DFT results

Nb₉VO₂₅ (I4̄) / DFT-r2SCAN / volume per atom: 13.6 Å3/atom
Ba₂HgWO₆ (I4/m) / DFT-r2SCAN / volume per atom: 15.1 Å3/atom
Si₄O₅(BO₃)₂ (P1) / r2SCAN+rVV10 / volume per atom: 12.8 Å3/atom
Nb₄W₄CuHg (C2/m) / DFT-r2SCAN / volume per atom: 16.9 Å3/atom
Li3In4N4 (R3m) / DFT-r2SCAN / volume per atom: 13.7 Å3/atom
Ti2AuC (P4/nmm) / DFT-r2SCAN / volume per atom: 13.8 Å3/atom
TlPr4Te3 (I4/mmm) / r2SCAN+rVV10 / volume per atom: 32.8 Å3/atom
Dy₂Mn₃Sb₃O₁₄ (C2/m) / r2SCAN+U / volume per atom: 12.1 Å3/atom
YCr₄Ga₈ (I4/mmm) / DFT-r2SCAN / volume per atom: 16.2 Å3/atom
Cu6PtO8 (Immm) / DFT-r2SCAN / volume per atom: 11.6 Å3/atom
SrBr2 (P-3m1) / r2SCAN+rVV10 / volume per atom: 36.6 Å3/atom; vs measured: SrBr2 (P4/n): volume = 32.22 Å³/atom (diffraction)
C15 ThIr₂ / DFT-r2SCAN / volume per atom: 18.8 Å3/atom; vs measured: volume = 18.60 Å³/atom (diffraction)
WO₃ (P2/c) / r2SCAN+U / volume per atom: 14.3 Å3/atom; vs measured: WO3 (P21/c): volume = 13.24 Å³/atom (diffraction)
Li₃HgZn₂In₃S₉ (Cm) / DFT-r2SCAN / volume per atom: 19.9 Å3/atom
Ru₃Pt (P3̄m1) / DFT-r2SCAN / volume per atom: 13.9 Å3/atom
Pa₂CuAu₃ (Fmmm) / DFT-r2SCAN / volume per atom: 20.1 Å3/atom
Tl₂TiO₃ (P2₁) / DFT-r2SCAN / volume per atom: 18.8 Å3/atom
TiPt₅Hg₂ (I4/mmm) / DFT-r2SCAN / volume per atom: 16.4 Å3/atom
LaYSc₂O₆ (Pmc2₁) / PBE0 / volume per atom: 12.7 Å3/atom
PbHfO₃ (R3̄c) / DFT-r2SCAN / volume per atom: 13.9 Å3/atom; vs measured: PbHfO3 (Pbam): volume = 14.12 Å³/atom (diffraction)
Ta₈Si₄BiSb₃ (I422) / DFT-r2SCAN / volume per atom: 21.3 Å3/atom
LaPt₅ (P6/mmm) / DFT-r2SCAN / volume per atom: 18.7 Å3/atom; vs measured: volume = 18.42 Å³/atom (diffraction)
Ba2SrAs4 (Fdd2) / r2SCAN+rVV10 / volume per atom: 31.4 Å3/atom
Cs₂Ga₂O(BO₃)₂ (C222₁) / DFT-r2SCAN / volume per atom: 19.3 Å3/atom; vs measured: Cs2Ga2O(BO3)2 (P21/c): volume = 16.25 Å³/atom (295 K, diffraction)
CsNi₂GeO₃(AsO₄) (R3̄) / r2SCAN+U+rVV10 / volume per atom: 13.3 Å3/atom
Ni12GaTe20Cl3 (C2/m) / r2SCAN+rVV10 / volume per atom: 23.6 Å3/atom
SrGeP2 (P41212) / r2SCANh / volume per atom: 24.0 Å3/atom
La₂WO₆ (Fddd) / DFT-r2SCAN / volume per atom: 14.3 Å3/atom; vs measured: La2WO6 (Pmn21): volume = 15.04 Å³/atom (298 K, diffraction)
CsCaSb (P4/nmm) / r2SCAN+rVV10 / volume per atom: 42.6 Å3/atom
Nb10O23 (C2/m) / DFT-r2SCAN / volume per atom: 13.8 Å3/atom
NdCuS2 (P21/c) / DFT-r2SCAN / volume per atom: 19.9 Å3/atom; vs measured: volume = 19.83 Å³/atom (diffraction)
Zn₇Mo₁₅TcO₅₂(PO₄) (P1) / DFT-r2SCAN / volume per atom: 17.7 Å3/atom